Q: What does MS0 give for RbH2PO3S (Cm, #8) (remark: doubtful)?
A: The orientationally averaged effective hole mass (harmonic average) is 6.658 mₑ.

Q: What does r2SCAN meta-GGA give for VCu3 (I4/mmm, #139)?
A: The cell volume per atom is 11.9 A^3/atom.

Task: estimate the r2SCAN meta-GGA result for PdAuIn2 (Fm-3m).
Answer: cell volume per atom 18.7 A^3/atom

Q: What does SevenNet-0+D3(BJ) (machine-learned potential) give for NaTaOCl4 (C2, #5)?
A: The formation energy per atom is -1.93 eV per atom.

Task: estimate the HSE06 hybrid DFT result for ZrSn2S5Se (Cm).
Answer: calculated Eg (direct) 1.478 eV

Experimentally, unstrained BAs (zinc blende, F-43m) has a highest zone-centre phonon of 697.7 cm⁻¹ (single crystal, Raman spectroscopy).
Q: What does HSE06 hybrid DFT give for cubic boron monoarsenide ((110) biaxial strain, ε∥ = +2%, ε⊥ = 0) (remark: without LO-TO splitting)?
A: The maximum zone-center phonon frequency (no LO-TO splitting) is 703 cm⁻¹.

Task: estimate the PET-OMAD-S (machine-learned potential) result for ZnAlPSe (R3m, #160) (under biaxial strain of +0.8% in the (0001) plane).
Answer: E_strained − E_unstrained 1.320 meV atom⁻¹ and direction-averaged in-plane stress σip (positive for tension) 1.215 GPa

Task: estimate the GFN1-xTB (tight binding) result for Ge2Si (I41/amd, #141).
Answer: cell volume per atom 23.6 A^3/atom